formula & symmetry & system & method & remark & result & measured \\
\hline
Ag$_2$GaBSSe$_3$ & P1, #1 & ε$_{biax}$ = +2% in the (001) plane & DFT-r2SCAN & - & lattice constant a 5.844 Å; lattice constant b 6.026 Å; lattice constant c 6.380 Å; density 5.536 g/cm³; mean distance to the nearest neighbour 2.196 Å; shortest distance from Ag to its first shell of neighbours 2.502 Å & - \\
WMoN & C2/m & - & DFT-r2SCAN & - & lattice constant a 10.19 Å; lattice constant b 2.877 Å; lattice constant c 4.982 Å; density 13.55 g/cm³; mean distance to the nearest neighbour 2.151 Å; β of the conventional cell 99.46 ° & - \\
K$_3$AgO$_2$ & Ibam, #72 & - & DFT-HSE06 & - & lattice constant a 6.069 Å; lattice constant b 11.97 Å; lattice constant c 6.885 Å; density 3.414 g/cm³; mean distance to the nearest neighbour 2.381 Å & K3AgO2 (P212121): density = 3.45 g/cm³ (single crystal) \\
La$_2$AgIn$_3$ & P3m1, #156 & P = 1.5 GPa & DFT-r2SCAN & - & lattice constant a 4.888 Å; lattice constant c 7.878 Å; density 7.439 g/cm³; mean distance to the nearest neighbour 3.017 Å; shortest distance from In to its first shell of neighbours 2.862 Å; longest distance from In to its first shell of neighbours 3.775 Å & - \\
monoclinic indium niobate & - & - & DFT-r2SCAN & - & lattice constant a 4.862 Å; lattice constant b 5.803 Å; lattice constant c 5.158 Å; density 6.202 g/cm³; mean distance to the nearest neighbour 1.955 Å; β of the conventional cell 91.03 ° & a = 4.836, b = 5.771, c = 5.144 Å (powder X-ray diffraction, on the paper's own axes) \\
lithium bromide & P4$_2$/mnm, #136 & - & DFT-PBEsol & - & lattice constant a 6.973 Å; lattice constant c 4.200 Å; density 2.825 g/cm³; mean distance to the nearest neighbour 2.499 Å & LiBr (Fm-3m): density = 3464 kg/m³ (298 K) \\
BaPtGe$_3$ & Fmm2, #42 & - & DFT-r2SCAN & doubtful: the k-mesh, or the interpolation on it, may be too coarse & lattice constant a 6.485 Å; lattice constant b 6.523 Å & - \\
ordered Mg$_{0.5}$Zn$_{0.5}$O & P$\bar{4}$m2, #115 & - & DFT-r2SCAN & - & lattice constant a 3.240 Å; lattice constant c 4.498 Å; density 4.280 g/cm³; mean distance to the nearest neighbour 1.968 Å & - \\
Pd$_2$Ag$_2$Al & I4/mmm, #139 & - & DFT-r2SCAN & - & lattice constant a 2.910 Å; lattice constant c 18.32 Å; density 9.756 g/cm³; mean distance to the nearest neighbour 2.695 Å & - \\
Ge$_4$S$_2$SeTe & I$\bar{4}$m2, #119 & P = 1.5 GPa & DFT-r2SCAN & - & lattice constant a 5.591 Å; lattice constant c 11.08 Å; density 5.380 g/cm³; mean distance to the nearest neighbour 2.688 Å; mean distance from the Ge site to its 6 nearest neighbours 2.789 Å & - \\
InGa$_3$As$_2$Sb$_2$ & Amm2, #38 & - & DFT-r2SCAN & - & lattice constant a 4.261 Å; lattice constant b 8.486 Å; lattice constant c 12.06 Å; density 5.464 g/cm³; mean distance to the nearest neighbour 2.556 Å; shortest distance from Ga to its first shell of neighbours 2.489 Å & - \\
Ca$_2$SnSe$_2$S & Imm2, #44 & ε$_{biax}$ = +1.5% in the (001) plane & DFT-r2SCAN & - & lattice constant a 4.228 Å; lattice constant b 6.000 Å; lattice constant c 12.46 Å; density 4.088 g/cm³; mean distance to the nearest neighbour 2.926 Å; shortest distance from Sn to its first shell of neighbours 2.962 Å & - \\
BeCu$_2$GeS$_4$ & I$\bar{4}$2m, #121 & - & DFT-r2SCAN & - & lattice constant a 5.072 Å; lattice constant c 10.66 Å; density 4.079 g/cm³; mean distance to the nearest neighbour 2.189 Å; mean distance from S to its 4 nearest neighbours 2.236 Å & - \\
Ni3Ge & P63/mmc & +1.2% uniaxial strain along [1-100] & DFT-r2SCAN & - & lattice constant a 5.063 Å; lattice constant c 4.027 Å; density 9.314 g/cm³; mean distance to the nearest neighbour 2.483 Å; shortest distance from Ni to its first shell of neighbours 2.481 Å; longest distance from Ni to its first shell of neighbours 2.537 Å & - \\
Hf$_2$Mo & Cmcm, #63 & - & DFT-r2SCAN & - & lattice constant a 3.382 Å; lattice constant b 14.21 Å; lattice constant c 4.929 Å; density 12.70 g/cm³; mean distance to the nearest neighbour 2.724 Å; shortest distance from Mo to its first shell of neighbours 2.704 Å & - \\
CaLaZnIn & Imm2, #44 & - & DFT-PBEsol & - & lattice constant a 5.333 Å; lattice constant b 5.333 Å; lattice constant c 7.544 Å; density 5.560 g/cm³; mean distance to the nearest neighbour 3.262 Å; mean distance from Ca to its 8 nearest neighbours 3.266 Å & - \\
Ca$_3$Al$_2$Te$_6$ & R3, #146 & ε$_{biax}$ = -1% in the (0001) plane & DFT-PBEsol & - & lattice constant a 8.502 Å; lattice constant c 19.00 Å; density 3.937 g/cm³; mean distance to the nearest neighbour 2.726 Å; shortest distance from Al to its first shell of neighbours 2.571 Å; longest distance from Al to its first shell of neighbours 2.707 Å & - \\
CaMgPH & R$\bar{3}$m, #166 & - & DFT-HSE06 & - & lattice constant a 4.198 Å; lattice constant c 29.16 Å; density 2.157 g/cm³; mean distance to the nearest neighbour 2.265 Å; shortest distance from P to its first shell of neighbours 2.517 Å; longest distance from P to its first shell of neighbours 2.517 Å & - \\
MgZnSSe & R3m, #160 & P = 0.5 GPa & DFT-r2SCAN & - & lattice constant a 3.991 Å; lattice constant c 39.27 Å; density 3.691 g/cm³; mean distance to the nearest neighbour 2.411 Å; shortest distance from Zn to its first shell of neighbours 2.331 Å; longest distance from Zn to its first shell of neighbours 2.451 Å & - \\
CsRbBi$_2$S$_4$ & C2, #5 & - & DFT-HSE06 & - & lattice constant a 9.268 Å; lattice constant b 10.27 Å; lattice constant c 7.198 Å; density 4.311 g/cm³; mean distance to the nearest neighbour 2.765 Å; β of the conventional cell 120.7 ° & - \\
SnPtGe & F$\bar{4}$3m, #216 & - & DFT-r2SCAN & - & lattice constant a 6.269 Å; density 10.42 g/cm³; mean distance to the nearest neighbour 2.714 Å & - \\
L12 Ni$_3$Co & Pm$\bar{3}$m, #221 & - & DFT-r2SCAN & - & lattice constant a 3.488 Å; longest distance from Co to its first shell of neighbours 2.467 Å & - \\
Ni2AlSi2 & P-3m1 & - & DFT-r2SCAN & - & lattice constant a 3.936 Å; lattice constant c 4.663 Å; density 5.324 g/cm³; mean distance to the nearest neighbour 2.280 Å & - \\
Y$_2$Ru$_2$Zn & Immm, #71 & - & DFT-r2SCAN & - & lattice constant a 4.304 Å; lattice constant b 5.523 Å; lattice constant c 8.356 Å; density 7.446 g/cm³; mean distance to the nearest neighbour 2.678 Å; shortest distance from Zn to its first shell of neighbours 2.636 Å & - \\
In$_4$PAsSb$_2$ & I$\bar{4}$2m, #121 & - & DFT-r2SCAN & - & lattice constant a 6.277 Å; lattice constant c 12.59 Å; density 5.414 g/cm³; mean distance to the nearest neighbour 2.664 Å; mean distance from In to its 4 nearest neighbours 2.723 Å & - \\
CaMg2Au2 & I4/mmm & - & DFT-r2SCAN & - & lattice constant a 4.236 Å; lattice constant c 12.38 Å; density 7.212 g/cm³; mean distance to the nearest neighbour 2.845 Å & - \\
HfTe & P-6m2 & at 8 GPa & DFT-r2SCAN & - & lattice constant a 3.644 Å; lattice constant c 3.814 Å; density 11.59 g/cm³; mean distance to the nearest neighbour 2.840 Å; shortest distance from Hf to its first shell of neighbours 2.840 Å; longest distance from Hf to its first shell of neighbours 2.840 Å & - \\
Sr$_4$PtPd & P$\bar{1}$, #2 & - & DFT-PBEsol & - & lattice constant a 4.329 Å; lattice constant b 7.513 Å; lattice constant c 8.167 Å; density 4.803 g/cm³; mean distance to the nearest neighbour 2.962 Å; mean distance from Pd to its 6 nearest neighbours 2.991 Å & - \\
NaScS$_2$ & R3m, #160 & - & DFT-r2SCAN & - & lattice constant a 3.738 Å; lattice constant c 20.26 Å; density 2.684 g/cm³; mean distance to the nearest neighbour 2.662 Å & - \\
ordered RbCl$_{0.25}$Br$_{0.75}$ & Pm$\bar{3}$m, #221 & - & DFT-HSE06 & - & lattice constant a 6.905 Å; density 3.112 g/cm³; mean distance to the nearest neighbour 3.452 Å; shortest distance from Cl to its first shell of neighbours 3.452 Å; longest distance from Cl to its first shell of neighbours 3.452 Å & - \\
IrCuAl$_2$ & Cmme, #67 & - & DFT-r2SCAN & - & lattice constant a 5.069 Å; lattice constant b 8.055 Å; lattice constant c 5.206 Å; density 9.677 g/cm³; mean distance to the nearest neighbour 2.542 Å & a = 5.065 Å (X-ray powder diffraction, on the paper's own axes) \\
Cs$_3$TaS$_2$Se$_2$ & Fmm2, #42 & ε$_{biax}$ = +1% in the (001) plane & DFT-HSE06 & - & lattice constant a 10.88 Å; lattice constant b 13.53 Å; lattice constant c 8.850 Å; density 4.088 g/cm³; mean distance to the nearest neighbour 2.776 Å; shortest distance from S to its first shell of neighbours 2.253 Å & - \\